Relaxed structures from a DFT study of interstitial Cl in NbO2 (I41/a)

They can include metastable forms and reference structures, such as a clean host or a free molecule. Learned potentials proposed many of the starting structures, and made any amorphous part.

A periodic cell (32 Nb and 64 O atoms), relaxed in HSE06 with forces of up to 0.16 eV/Å left:
96
Lattice="-6.8629 -6.8629 -2.9952 -6.8629 6.8629 -2.9952 0 0 -11.981" pbc="T T T"
O -11.986 0.186 -16.504
Nb -8.515 5.15 -15.07
Nb -8.599 -2.115 -14.99
O -10.53 -1.765 -14.997
O -10.1 1.629 -14.924
O -7.053 1.586 -14.937
Nb -8.572 -5.103 -13.687
Nb -12.072 -1.568 -13.69
Nb -5.09 -1.562 -13.677
Nb -8.567 1.741 -13.63
O -12.037 0.316 -13.452
O -5.189 3.095 -13.518
O -8.538 3.626 -13.509
O -5.12 -3.602 -13.406
O -8.579 -0.477 -13.43
O -5.156 0.319 -13.45
Nb -5.214 4.994 -13.34
O -8.585 -3.095 -13.249
O -3.665 -1.689 -12.195
Nb -5.277 -5.15 -12.147
O -7.17 -5.111 -11.96
O -10.676 -1.723 -11.954
O -6.445 -1.7 -11.969
O -7.209 1.622 -11.988
O -9.972 1.654 -12.005
O -3.314 1.746 -12.028
O -6.716 5.147 -12.012
Nb -8.307 -1.603 -11.922
Nb -11.887 1.719 -11.798
Nb -5.271 1.707 -11.806
O -8.631 3.641 -10.645
O -5.042 -3.728 -10.49
O -8.587 -3.067 -10.509
Nb -4.725 -1.855 -10.506
O -8.603 -0.318 -10.485
O -1.704 -0.211 -10.543
O -12.043 0.193 -10.459
O -5.084 0.167 -10.485
O -5.179 3.245 -10.45
Nb -8.587 -5.06 -10.332
Nb -8.591 1.738 -10.313
O -6.483 -1.706 -9.197
Nb -5.015 1.707 -9.159
O -7.055 -5.137 -9.053
O -10.676 -1.722 -9.014
Nb -1.941 -1.679 -8.992
O -7.068 1.746 -8.972
O -3.127 1.749 -8.982
O -10.128 1.767 -8.981
O -6.573 5.13 -9.012
Nb -8.466 -1.706 -8.79
O -3.933 -1.71 -8.715
Nb -8.603 1.905 -7.661
Nb -5.17 4.994 -7.71
O -1.771 -0.172 -7.616
O -5.252 -3.602 -7.477
O -8.599 -3.303 -7.496
Nb -5.601 -1.566 -7.491
Nb -11.845 -1.545 -7.489
O -8.631 -0.081 -7.524
O -11.97 0.345 -7.488
O -5.265 0.307 -7.489
O -5.175 3.102 -7.456
O -8.55 3.84 -7.491
Nb -8.511 -1.689 -6.279
Nb -5.317 -5.14 -6.165
Nb -1.932 -1.696 -6.202
O -3.265 1.702 -6.055
O -7.212 -5.161 -5.975
O -10.654 -1.72 -6.021
O -3.786 -1.709 -6.005
O -7.219 1.717 -5.997
O -9.947 1.77 -5.987
O -6.453 5.152 -5.974
O -6.557 -1.715 -5.815
Nb -11.884 1.742 -5.801
Nb -5.306 1.713 -5.812
Nb -8.416 5.142 -5.77
O -8.624 -3.069 -4.712
Nb -1.733 1.566 -4.668
O -5.147 0.161 -4.56
O -5.115 -3.75 -4.529
O -8.604 -0.4 -4.475
O -1.679 -0.358 -4.526
O -5.154 3.216 -4.482
O -8.501 3.608 -4.46
Nb -8.581 -5.014 -4.278
Nb -5.107 -1.864 -4.295
Nb -8.589 1.5 -4.335
Nb -5.014 1.681 -3.173
O -6.968 -5.085 -3.051
O -6.489 5.166 -3.071
O -6.672 -1.784 -2.986
O -3.553 -1.694 -3.01
O -3.116 1.655 -2.979
O -1.632 -0.194 -1.459

A periodic cell (32 Nb and 64 O atoms), relaxed in DD-RSH-CAM with forces of up to 0.22 eV/Å left:
96
Lattice="-6.8629 -6.8629 -2.9952 -6.8629 6.8629 -2.9952 0 0 -11.981" pbc="T T T"
O -11.987 0.19 -16.512
Nb -8.504 5.155 -15.09
Nb -8.592 -2.104 -14.985
O -10.527 -1.767 -14.993
O -10.095 1.632 -14.921
O -7.061 1.603 -14.931
Nb -8.575 -5.111 -13.687
Nb -12.067 -1.567 -13.681
Nb -5.086 -1.564 -13.67
Nb -8.569 1.761 -13.627
O -12.035 0.314 -13.457
O -5.156 0.315 -13.451
O -5.186 3.106 -13.522
O -8.557 3.642 -13.515
O -5.119 -3.608 -13.406
O -8.574 -0.483 -13.418
O -8.58 -3.092 -13.255
Nb -5.211 4.998 -13.334
O -3.669 -1.685 -12.173
Nb -5.274 -5.152 -12.15
O -7.166 -5.114 -11.964
O -6.443 -1.701 -11.962
O -7.209 1.639 -11.992
O -9.976 1.661 -12.007
O -3.311 1.752 -12.031
O -6.707 5.145 -12.005
O -10.691 -1.725 -11.946
Nb -8.301 -1.607 -11.919
Nb -11.892 1.718 -11.797
Nb -5.267 1.708 -11.809
O -8.64 3.641 -10.636
O -5.047 -3.723 -10.493
O -8.582 -3.069 -10.509
Nb -4.748 -1.854 -10.504
O -8.593 -0.321 -10.49
O -1.716 -0.218 -10.545
O -12.045 0.2 -10.458
O -5.091 0.175 -10.488
O -5.178 3.239 -10.452
Nb -8.587 -5.063 -10.335
Nb -8.591 1.74 -10.317
O -6.482 -1.702 -9.183
Nb -5.019 1.71 -9.163
O -7.059 -5.135 -9.057
O -10.691 -1.718 -9.008
Nb -1.924 -1.676 -8.975
O -7.073 1.747 -8.971
O -10.122 1.762 -8.976
O -3.134 1.751 -8.983
O -6.564 5.132 -9.007
Nb -8.471 -1.705 -8.788
O -3.929 -1.714 -8.726
Nb -8.602 1.899 -7.66
Nb -5.173 4.994 -7.701
O -1.776 -0.169 -7.617
O -5.248 -3.607 -7.478
O -8.592 -3.298 -7.493
Nb -5.582 -1.563 -7.495
Nb -11.848 -1.541 -7.48
O -8.618 -0.086 -7.519
O -11.972 0.343 -7.488
O -5.263 0.308 -7.488
O -5.177 3.106 -7.456
O -8.551 3.836 -7.495
Nb -8.509 -1.69 -6.277
Nb -5.313 -5.137 -6.166
Nb -1.931 -1.693 -6.196
O -3.258 1.709 -6.056
O -7.206 -5.158 -5.973
O -10.656 -1.716 -6.023
O -3.78 -1.706 -6.004
O -7.216 1.724 -5.992
O -9.949 1.766 -5.987
O -6.458 5.154 -5.967
O -6.547 -1.711 -5.829
Nb -11.887 1.743 -5.806
Nb -5.303 1.716 -5.812
Nb -8.419 5.146 -5.782
O -8.614 -3.061 -4.699
Nb -1.73 1.573 -4.667
O -5.147 0.169 -4.562
O -5.116 -3.742 -4.527
O -8.597 -0.389 -4.47
O -1.681 -0.349 -4.527
O -5.153 3.212 -4.484
O -8.515 3.621 -4.465
Nb -8.581 -5.013 -4.28
Nb -5.108 -1.856 -4.295
Nb -8.589 1.504 -4.338
Nb -5.017 1.684 -3.17
O -6.492 5.167 -3.069
O -6.973 -5.086 -3.048
O -6.663 -1.783 -2.982
O -3.559 -1.693 -3.01
O -3.121 1.665 -2.982
O -1.643 -0.194 -1.467

A periodic cell (1 Cl, 32 Nb and 64 O atoms, charge +3), relaxed in HSE06 with forces of up to 0.25 eV/Å left:
97
Lattice="-6.8629 -6.8629 -2.9952 -6.8629 6.8629 -2.9952 0 0 -11.981" pbc="T T T"
Nb -12.007 -1.5 -16.664
O -11.817 0.54 -16.725
O -10.62 -1.731 -15.065
O -7.047 -5.107 -15
O -12.941 -0.506 -15.007
O -10.12 1.682 -14.999
O -7.088 1.739 -15.003
Nb -12.21 1.351 -14.943
Nb -8.682 -1.762 -14.78
Nb -5.181 -1.848 -13.708
Nb -8.594 1.703 -13.669
O -4.887 3.056 -13.66
O -8.782 3.716 -13.6
Nb -12.038 -1.642 -13.548
O -5.18 0.26 -13.531
O -8.711 -3.275 -13.411
O -8.729 -0.25 -13.422
O -5.195 -3.831 -13.286
O -11.765 0.376 -13.266
Cl -6.622 4.026 -12.194
Nb -8.478 -1.749 -12.089
O -3.235 1.568 -12.063
O -7.217 -5.063 -12.017
O -10.657 -1.772 -11.956
O -6.595 -1.767 -12.005
O -3.819 -1.733 -12.038
O -7.204 1.456 -12.002
O -9.919 1.781 -11.981
Nb -1.941 -1.797 -11.947
Nb -5.259 1.616 -11.76
Nb -11.814 1.736 -11.779
Nb -1.712 1.613 -10.677
O -5.179 -3.872 -10.525
O -8.678 -3.08 -10.474
O -8.691 -0.39 -10.461
O -1.723 -0.37 -10.542
O -5.133 0.1 -10.478
O -12.015 0.16 -10.487
Nb -5.238 -1.963 -10.353
Nb -8.58 1.566 -10.35
O -4.964 3.143 -10.415
O -8.676 3.565 -10.439
Nb -8.565 -5.011 -10.331
O -7.017 -5.149 -9.056
O -6.764 -1.759 -9.069
Nb -4.973 1.622 -9.135
O -10.702 -1.761 -8.98
O -3.747 -1.81 -8.994
O -3.076 1.613 -8.97
O -7.041 1.707 -8.975
O -6.537 5.053 -8.961
O -10.114 1.687 -8.944
Nb -8.755 -1.719 -8.806
Nb -1.813 -1.682 -8.751
Nb -5.259 -1.62 -7.657
Nb -8.576 1.821 -7.692
Nb -5.162 5.005 -7.62
O -1.684 -0.174 -7.485
O -8.521 3.791 -7.471
O -5.216 -3.591 -7.413
O -8.571 -3.263 -7.429
O -8.62 -0.177 -7.434
O -5.18 0.307 -7.445
O -11.993 0.432 -7.45
O -5.129 3.019 -7.444
Nb -12.014 -1.413 -7.342
Nb -5.285 -5.154 -6.2
Nb -1.891 -1.732 -6.172
Nb -8.465 -1.718 -6.143
O -7.204 -5.227 -5.958
O -10.532 -1.737 -6.006
O -6.578 -1.676 -5.95
O -3.776 -1.664 -6.002
O -7.218 1.73 -6.01
O -3.2 1.662 -6.004
O -9.948 1.92 -6.021
O -6.456 5.104 -6
Nb -8.471 5.204 -6.001
Nb -5.312 1.731 -5.888
O -5.167 -3.725 -4.701
Nb -1.669 1.632 -4.693
O -8.624 -3.155 -4.506
O -1.595 -0.37 -4.492
O -8.633 -0.311 -4.499
O -5.16 0.339 -4.518
O -5.117 2.957 -4.485
O -8.565 3.842 -4.48
Nb -8.565 -5.021 -4.37
Nb -5.151 -1.78 -4.31
Nb -8.604 1.554 -4.349
O -6.76 -1.732 -3.081
Nb -4.977 -4.7 -3.019
O -3.549 -1.69 -3.006
O -3.022 1.557 -3.049
O -6.608 5.094 -3.017
Nb -4.936 1.655 -2.846
O -1.658 -0.436 -1.484

A periodic cell (1 Cl, 32 Nb and 64 O atoms, charge +3), relaxed in DD-RSH-CAM with forces of up to 0.12 eV/Å left:
97
Lattice="-6.8629 -6.8629 -2.9952 -6.8629 6.8629 -2.9952 0 0 -11.981" pbc="T T T"
Nb -11.982 -1.524 -16.686
O -11.85 0.516 -16.671
O -7.076 -5.096 -14.996
O -10.69 -1.683 -14.976
O -13.125 -0.573 -15.031
O -10.131 1.651 -14.988
O -7.108 1.733 -14.989
Nb -12.275 1.334 -14.944
Nb -8.707 -1.751 -14.798
O -4.835 3.092 -13.781
Nb -5.167 -1.857 -13.721
Nb -8.621 1.699 -13.662
O -8.786 3.727 -13.629
O -5.172 0.275 -13.533
O -8.736 -3.248 -13.4
O -8.72 -0.255 -13.428
O -5.203 -3.846 -13.295
O -11.888 0.347 -13.3
Cl -6.571 3.935 -12.346
Nb -8.419 -1.735 -12.092
O -3.802 -1.733 -12.057
O -3.265 1.612 -12.071
O -7.244 -5.056 -12.028
O -10.741 -1.759 -12.014
O -6.571 -1.777 -12.001
O -7.218 1.438 -11.978
O -9.95 1.747 -11.985
Nb -1.934 -1.76 -11.93
Nb -11.847 1.721 -11.788
Nb -5.282 1.588 -11.722
Nb -8.483 5.217 -11.748
Nb -1.749 1.663 -10.686
O -1.77 -0.333 -10.567
Nb -5.38 5.188 -10.559
O -5.164 -3.873 -10.539
O -8.666 -3.055 -10.49
O -8.673 -0.392 -10.475
O -5.135 0.083 -10.467
O -12.008 0.164 -10.48
O -8.594 3.568 -10.489
O -5.089 3.127 -10.395
Nb -8.592 -5.008 -10.309
Nb -5.147 -1.975 -10.309
Nb -8.593 1.582 -10.337
O -7.036 -5.11 -9.056
Nb -4.99 1.61 -9.105
O -10.671 -1.751 -8.985
O -6.683 -1.755 -9.028
O -3.625 -1.752 -8.954
O -3.104 1.65 -8.967
O -7.065 1.682 -8.956
O -10.116 1.691 -8.942
O -6.532 5.097 -8.853
Nb -8.659 -1.719 -8.821
Nb -8.588 1.824 -7.682
Nb -5.136 -1.64 -7.627
Nb -5.054 4.996 -7.57
O -1.671 -0.126 -7.465
O -11.997 0.434 -7.451
O -8.529 3.781 -7.469
O -5.199 -3.61 -7.413
O -8.565 -3.252 -7.441
O -8.608 -0.189 -7.445
O -5.175 0.301 -7.441
O -5.136 3.013 -7.438
Nb -12.01 -1.408 -7.347
Nb -5.293 -5.159 -6.203
Nb -8.426 -1.721 -6.161
Nb -1.764 -1.728 -6.206
O -10.505 -1.688 -6.03
O -6.546 -1.683 -5.952
O -3.709 -1.698 -6.019
O -7.236 1.718 -6.003
O -3.208 1.692 -5.986
O -9.968 1.892 -6.001
O -6.461 5.112 -5.988
Nb -8.45 5.176 -5.981
O -7.211 -5.206 -5.949
Nb -5.336 1.719 -5.888
O -5.155 -3.746 -4.686
Nb -1.678 1.607 -4.681
O -8.64 -3.142 -4.516
O -1.613 -0.366 -4.49
O -8.628 -0.32 -4.489
O -5.156 0.342 -4.517
O -5.139 2.946 -4.514
O -8.563 3.86 -4.487
Nb -8.583 -5.006 -4.376
Nb -5.134 -1.8 -4.305
Nb -8.617 1.542 -4.328
O -6.763 -1.758 -3.064
O -3.022 1.553 -3.051
Nb -4.99 -4.724 -3.011
O -3.547 -1.71 -3.016
O -6.602 5.151 -3.033
Nb -4.938 1.638 -2.861
O -1.676 -0.429 -1.498

A periodic cell (1 Cl, 32 Nb and 64 O atoms, charge +3), relaxed in DD-RSH-CAM with forces of up to 0.11 eV/Å left:
97
Lattice="-6.8629 -6.8629 -2.9952 -6.8629 6.8629 -2.9952 0 0 -11.981" pbc="T T T"
Nb -11.996 -1.496 -16.666
O -11.823 0.543 -16.718
O -10.606 -1.727 -15.066
O -7.056 -5.106 -14.999
O -12.9 -0.501 -15
O -10.111 1.678 -15.002
O -7.1 1.73 -15.001
Nb -12.21 1.355 -14.94
Nb -8.673 -1.766 -14.778
Nb -5.176 -1.839 -13.714
Nb -8.598 1.694 -13.669
O -4.905 3.051 -13.684
Nb -12.028 -1.634 -13.555
O -8.776 3.712 -13.616
O -5.178 0.27 -13.536
O -8.701 -3.274 -13.407
O -8.719 -0.257 -13.418
O -5.193 -3.832 -13.302
O -11.756 0.4 -13.27
Cl -6.628 4.047 -12.199
Nb -8.473 -1.753 -12.086
O -3.234 1.58 -12.067
O -7.218 -5.085 -12.013
O -6.595 -1.769 -12.005
Nb -1.942 -1.802 -11.953
O -3.817 -1.738 -12.039
O -7.203 1.473 -11.993
O -9.921 1.781 -11.971
O -10.664 -1.768 -11.946
Nb -5.259 1.616 -11.754
Nb -11.819 1.741 -11.783
Nb -1.718 1.611 -10.678
O -1.732 -0.37 -10.553
O -5.184 -3.867 -10.522
O -8.671 -3.086 -10.474
O -8.682 -0.39 -10.46
O -5.137 0.108 -10.478
O -12.019 0.169 -10.485
Nb -5.241 -1.96 -10.356
O -4.978 3.141 -10.417
O -8.676 3.568 -10.432
Nb -8.568 -5.02 -10.329
Nb -8.58 1.569 -10.348
O -7.027 -5.152 -9.058
O -6.76 -1.759 -9.071
Nb -4.978 1.63 -9.132
O -10.694 -1.753 -8.973
O -3.761 -1.812 -8.994
O -3.083 1.617 -8.969
O -7.048 1.706 -8.969
O -6.509 5.059 -8.951
O -10.11 1.688 -8.941
Nb -8.748 -1.72 -8.813
Nb -1.837 -1.687 -8.751
Nb -5.267 -1.628 -7.659
Nb -8.576 1.816 -7.689
Nb -5.159 5.012 -7.607
O -1.694 -0.188 -7.485
O -11.991 0.438 -7.455
O -8.525 3.786 -7.466
O -5.216 -3.591 -7.405
O -8.572 -3.26 -7.432
O -8.616 -0.182 -7.437
O -5.179 0.298 -7.449
O -5.132 3.021 -7.434
Nb -12.011 -1.397 -7.34
Nb -5.282 -5.149 -6.2
Nb -1.907 -1.737 -6.163
Nb -8.463 -1.719 -6.148
O -7.203 -5.219 -5.957
O -10.531 -1.731 -6.007
O -6.58 -1.683 -5.953
O -3.777 -1.672 -5.997
O -7.217 1.721 -6.011
O -3.195 1.662 -6.003
O -9.951 1.91 -6.018
O -6.455 5.117 -6
Nb -8.475 5.208 -6.004
Nb -5.316 1.717 -5.899
O -5.164 -3.733 -4.687
Nb -1.672 1.638 -4.69
O -8.621 -3.155 -4.51
O -1.604 -0.369 -4.487
O -8.628 -0.316 -4.502
O -5.16 0.335 -4.521
O -5.12 2.926 -4.495
O -8.568 3.854 -4.479
Nb -8.565 -5.01 -4.371
Nb -5.154 -1.781 -4.305
Nb -8.603 1.538 -4.346
O -6.758 -1.739 -3.085
Nb -4.975 -4.71 -3.015
O -3.553 -1.695 -3.011
O -3.024 1.563 -3.043
O -6.592 5.108 -3.021
Nb -4.936 1.654 -2.855
O -1.664 -0.447 -1.491
